Computed values

AM05 predicts that cubic NbCo (space group Pm-3m) (uniaxially strained by +1% along [111], zero transverse strain) has a density of states within about 0.4 eV of the Fermi level of 1.265 states/eV per atom and a largest spin moment on one atom of 1.045 μB.
DFT (PBEsol) gives a freestanding sheet of HfZrSe10 (biaxially strained in plane by +0.5%) an energy relative to the unstrained cell of 0.470 meV/atom and a mean in-plane stress, positive in tension of 0.429 N/m.
Stillinger-Weber (force field) gives wurtzite gallium nitride ((11-20)-plane biaxial strain: -1.5%) a volume of 11.3 Å³/atom. Measurements on unstrained GaN (P63mc) find a volume of 11.52 Å³/atom (diffraction).
DFT (PBE) predicts that tetragonal La2MoSbSe2 (space group P-4m2) has a formation energy of -0.93 eV/atom.
PET-OMat-S (machine-learned potential) predicts that beta-zirconium (space group Im-3m) has a volume of 22.8 Å³/atom. Experimentally, it has a volume of 23.72 Å³/atom (diffraction).
MACE-MPA-0 (machine-learned potential) gives cubic SnSiO3 (space group Pm-3m) (remark: without LO-TO splitting) a highest zone-center phonon of 542 cm-1.
HSE06@PBE gives monoclinic Na2ZnTe2 (space group P2_1/c) a computed smallest direct gap of 2.432 eV.
DFT (PBEsol) predicts that orthorhombic tin dioxide (space group Pbcn) (lattice fixed to that of TiO2) (remark: without LO-TO splitting) has a highest zone-center phonon of 875 cm-1. In experiments on unstrained SnO2 (rutile, P42/mnm), the highest zone-centre phonon is 776 cm⁻¹ (single crystal, B2g, Raman).
DFT (LDA) predicts that tetragonal CaPbHf2O6 (space group P4/mmm) has a volume of 13.3 Å³/atom.
SevenNet-l3i5+D3(BJ) (machine-learned potential) gives monoclinic Sn2Se3S (space group Cm) (remark: without LO-TO splitting) a highest zone-center phonon of 278 cm-1.
HSE06@PBE gives hexagonal diamond Si (space group P63/mmc) (-1.2% uniaxial strain along [1-100]) a computed band gap of 0.77 eV. In experiments on unstrained Si (4-layer polytype, P63/mmc), the band gap is 1.2 eV (optical transmission).
DFT (PBEsol) gives TaVN2 (space group Pmm2) (remark: doubtful: it includes the strain energy of another functional's geometry) a formation energy of -1.31 eV/atom.
mBJ gives Li2HfWS6 (space group R3) (remark: doubtful) an electron effective mass of 1.34 m_e.
vdW-DF-cx gives 4H hexagonal silver ((0001)-plane biaxial strain: +1.2%) a density of states within about 0.2 eV of the Fermi level of 0.270 states/eV per atom, a mean Fermi velocity of 13.80 10⁵ m/s and a mean in-plane stress, positive in tension of 2.267 GPa.
rigid-ion Morse (force field) predicts that cubic Al4MgZnO8 (space group F-43m) has a volume of 9.4 Å³/atom.
DFT (PBEsol) predicts that rhombohedral BaGa2ZrO6 (space group R32) has a volume of 11.6 Å³/atom.
PBE+D3(BJ) gives rhombohedral In2SeS (space group R3m) a lattice constant a of 3.960 Å, a lattice constant c of 49.01 Å, a density of 5.101 g/cm³ and a mean distance to the nearest neighbour of 2.598 Å.
rev-vdW-DF2 gives monoclinic Ge2Sb2SeTe4 (space group Cm) (remark: doubtful: it includes the strain energy of another functional's geometry) a formation energy of -0.07 eV/atom.
PBE+D3(BJ) gives hexagonal gallium arsenide (space group P6_3/mmc) a density of states at the Fermi level of 0.406 states/eV per atom.
DFT (r2SCAN) predicts that monoclinic CdZnTe2 (space group Cm) ((001)-plane biaxial strain: -3%) has a volume of 30.8 Å³/atom.
DFT (PBEsol) predicts that hexagonal tungsten disilicide (space group P6_222) has a formation energy of -0.38 eV/atom. Experiment gives WSi2 (I4/mmm) a formation enthalpy of -91.8 kJ/mol.
PET-OMat-S (machine-learned potential) predicts that trigonal GaAl2N3 (space group P3m1) ((11-20)-plane biaxial strain: +2%) has an energy relative to the unstrained cell of 11.14 meV/atom and a mean in-plane stress, positive in tension of 7.939 GPa.
DFT (r2SCAN) gives orthorhombic WMoO6 (space group Amm2) a lowest optical phonon at the zone centre (negative if imaginary) of 82.67 cm⁻¹.
DFT (LDA) gives rhombohedral MoSTe (space group R3m) ((0001)-plane biaxial strain: -2.4%) a volume of 19.4 Å³/atom.
DFT (PBE) predicts that orthorhombic Cs2ZnS2 (space group Ibam) (+4.5% biaxial strain in (001), no Poisson relaxation) has a computed smallest direct gap of 2.423 eV.
PET-OMAD-S (machine-learned potential) predicts that B2 IrAl (space group Pm-3m) has a shear modulus (Hill average) of 113.7 GPa, a Young's modulus (Hill average) of 292.2 GPa, an elastic constant C11 of 349.3 GPa, an elastic constant C12 of 165.8 GPa, an elastic constant C44 of 131.2 GPa and a Poisson's ratio (Hill average) of 0.285.
GW (G₀W₀@PBEsol) predicts that trigonal WMoS3Se (space group P3m1) ((0001)-plane biaxial strain: +2%) has a computed band gap of 1.08 eV.
revPBE gives orthorhombic GeTi3O8 (space group Pmmm) (lattice fixed to that of HfTi3O8) a hole mass (harmonic mean over directions) of 2.117 m_e.
PBE+D3(BJ) predicts that alpha-LiSiNO has a volume of 9.8 Å³/atom.
DFT (PBE) gives orthorhombic YScTa2Ga4As4 (space group C222) (uniaxially strained by +2% along [100], zero transverse strain) a density of states within about 0.4 eV of the Fermi level of 0.438 states/eV per atom.
DFT (PBE) predicts that trigonal Cu2InScO4 (space group P-3m1) (lattice fixed to that of Cu2InAlO4) (remark: without LO-TO splitting) has a highest zone-center phonon of 766 cm-1.
DFT (PBE) gives orthorhombic In2GaNAs2 (space group Imm2) (+2.4% biaxial strain in (010), no Poisson relaxation) a density of states within about 0.2 eV of the Fermi level of 0.106 states/eV per atom, an energy relative to the unstrained cell of 10.68 meV/atom and a mean in-plane stress, positive in tension of 3.092 GPa.